{"compound": "LaAs", "space_group": "Fm-3m", "system": "on the lattice of LaP", "method": "RPBE", "remark": "doubtful", "mean density of states in a window of roughly ±0.2 eV centred on E_F [states/eV per atom]": 0.095}
{"compound": "Ni6Ge2Si", "space_group": "P-6", "method": "PET-OMat-S (machine-learned potential)", "Hill shear modulus [GPa]": 63.98, "Hill Young's modulus E_H [GPa]": 171.1, "C11 [GPa]": 285.1, "C12 [GPa]": 140.0, "C13 [GPa]": 152.1, "C33 [GPa]": 174.2}
{"compound": "ScCd2", "space_group": "I4_1/amd", "method": "DFT (LDA)", "remark": "doubtful: it includes the strain energy of another functional's geometry", "heat of formation [eV atom⁻¹]": -0.2}
{"compound": "AlBN2", "space_group": "R3m", "system": "-2% (0001) biaxial strain", "method": "DFT (r2SCAN)", "remark": "doubtful", "harmonic average of the effective mass of holes over crystal directions [m0]": 0.705}
{"compound": "Mg3ZnO4", "space_group": "Pm-3m", "system": "+3.6% shear deformation between [001] and [110]", "method": "rigid-ion Morse (force field)", "energy relative to the unstrained structure [meV atom⁻¹]": 4.165, "shearing stress [GPa]": 3.941}
{"compound": "MnS (manganese sulfide)", "space_group": "I-4m2", "system": "-2.25% (001) biaxial strain", "method": "r2SCAN+rVV10", "maximum local spin moment [μB]": 4.218, "experiment": "unstrained MnS (α, Fm-3m): ordered moment 5 μB (for Mn, 4.2 K)"}
{"compound": "MgCd4ZnS6", "space_group": "P3m1", "system": "+2.4% (10-10) biaxial strain", "method": "DFT (PBEsol)", "harmonic average of the effective mass of holes over crystal directions [m0]": 0.436, "energy relative to the unstrained structure [meV atom⁻¹]": 6.958, "average in-plane stress (tensile positive) [GPa]": 2.094}
{"compound": "NiAuSn8", "space_group": "C222", "method": "RPBE", "mean density of states in a window of roughly ±0.2 eV centred on E_F [states/eV per atom]": 0.381}
{"compound": "Fe2PdPt3Ni2", "space_group": "Pmmm", "method": "DFT (PBEsol)", "net magnetic moment μ [μB per atom]": 1.2}
{"compound": "CdHgTe2", "space_group": "P3m1", "system": "at 2 GPa", "method": "hybrid DFT (HSE06)", "calculated bandgap energy [eV]": 0.5}
{"compound": "β-silicon tetrabromide", "system": "+1.5% strain along [001], no Poisson relaxation", "method": "r2SCAN+rVV10", "harmonic average of the effective mass of holes over crystal directions [m0]": 2.349}
{"compound": "ScTaO4 (scandium tantalate)", "space_group": "I-4m2", "method": "DFT (PBE)", "remark": "doubtful", "m_e* [m0]": 0.51}
{"compound": "Ta2SiGe", "space_group": "Pmmm", "system": "on the lattice of Hf2SiGe", "method": "PW91", "remark": "doubtful", "⟨v_F⟩ [10⁵ m/s]": 6.269}
{"compound": "wurtzite indium arsenide", "space_group": "P6_3mc", "method": "DFT (PBE)", "bulk modulus B_0 [GPa]": 48, "experiment": "InAs (phase not stated): bulk modulus 57.9 GPa (293 K, from single-crystal elastic constants)"}
{"compound": "WSiC2", "space_group": "R3m", "method": "PET-OMAD-S (machine-learned potential)", "remark": "without LO-TO splitting", "ω_max(Γ) [cm^-1]": 770}
{"compound": "ZrRu2N3", "space_group": "I4/mmm", "method": "MACE-MPA-0 (machine-learned potential)", "minimum optical phonon frequency ω_min at the Γ point (imaginary modes negative) [cm^-1]": -281.5}
{"compound": "KVOSe", "space_group": "Pmm2", "method": "DFT (PBEsol)", "V/N [Å³/atom]": 22}
{"compound": "HgCd3S4", "space_group": "P3m1", "method": "DFT (LDA)", "remark": "doubtful: the gap is so narrow that the bands may be inverted", "m_e* [m0]": 0.05}
{"compound": "Cu (copper)", "space_group": "Fm-3m", "method": "rSCAN", "V/N [Å³/atom]": 12, "experiment": "volume 11.81 Å³/atom (diffraction)"}
{"compound": "CdZn4S3Se2", "space_group": "R3m", "method": "DFT (PBEsol)", "harmonic average of the effective mass of holes over crystal directions [m0]": 0.336, "Hill shear modulus [GPa]": 27.14, "Hill Young's modulus E_H [GPa]": 71.92, "C11 [GPa]": 105.8, "C12 [GPa]": 51.78}
{"compound": "ScInGa2N4", "space_group": "Pm", "system": "uniaxial strain ε = +1.5% along [100]", "method": "DFT (PBE)", "lattice constant a [Å]": 5.454, "b [Å]": 3.361, "unit cell dimension c [Å]": 5.906, "mass per unit volume [g cm⁻³]": 5.449, "mean nearest-neighbor separation [Å]": 2.012, "shortest Ga nearest-neighbour distance [Å]": 1.959}
{"compound": "LuAuPF", "space_group": "R3m", "method": "PET-MAD-S 1.6 (machine-learned potential)", "C44 [GPa]": 31.28, "ν_VRH": 0.360, "longitudinal sound velocity v_l (polycrystalline) [km/s]": 4.471, "v_t (polycrystal) [km/s]": 2.092, "Debye temperature Θ_D from the average sound velocity [K]": 276.2}
{"compound": "YCl3", "system": "sheet", "method": "rSCAN", "VBM depth below vacuum [eV]": 8.8}
{"compound": "BiSb3Se2Te4", "system": "freestanding sheet", "method": "hybrid DFT (HSE06)", "calculated lowest direct band-gap energy E_dir [eV]": 1.341}
{"compound": "galena (lead sulfide)", "space_group": "Fm-3m", "method": "vdW-DF-cx", "bulk modulus B_0 [GPa]": 58, "experiment": "bulk modulus 58.6 GPa (galena, single crystal, 298 K, adiabatic)"}
{"compound": "GeSiO4", "space_group": "P2_1/c", "system": "at the lattice parameters of SnSiO4", "method": "DFT (PBE)", "calculated bandgap energy [eV]": 0.5}
{"compound": "WMoSSe3", "space_group": "P3m1", "system": "+1.6% strain along [11-20], no Poisson relaxation", "method": "MACE-MPA-0+D3(BJ) (machine-learned potential)", "energy relative to the unstrained structure [meV atom⁻¹]": 3.190, "applied uniaxial stress (σ > 0 for tension) [GPa]": 3.141}
{"compound": "SnGeSe4", "space_group": "I-4", "system": "+0.75% (001) biaxial strain", "method": "MS2", "m_e* [m0]": 0.30}
{"compound": "Zn3PBi", "space_group": "Pmm2", "method": "PW91", "mean density of states in a window of roughly ±0.2 eV centred on E_F [states/eV per atom]": 0.237}
{"compound": "CaCdO2", "space_group": "P4/mmm", "system": "+1.2% biaxial strain in the (001) plane", "method": "DFT (PBE)", "remark": "without LO-TO splitting", "ω_max(Γ) [cm^-1]": 388}
{"compound": "HfZrS4", "space_group": "Pmmn", "method": "DFT (r2SCAN)", "calculated bandgap energy [eV]": 1.1}
{"compound": "Al7As4Sb3", "space_group": "R3m", "system": "-4.5% (0001) biaxial strain", "method": "DFT (PBE)", "V/N [Å³/atom]": 25}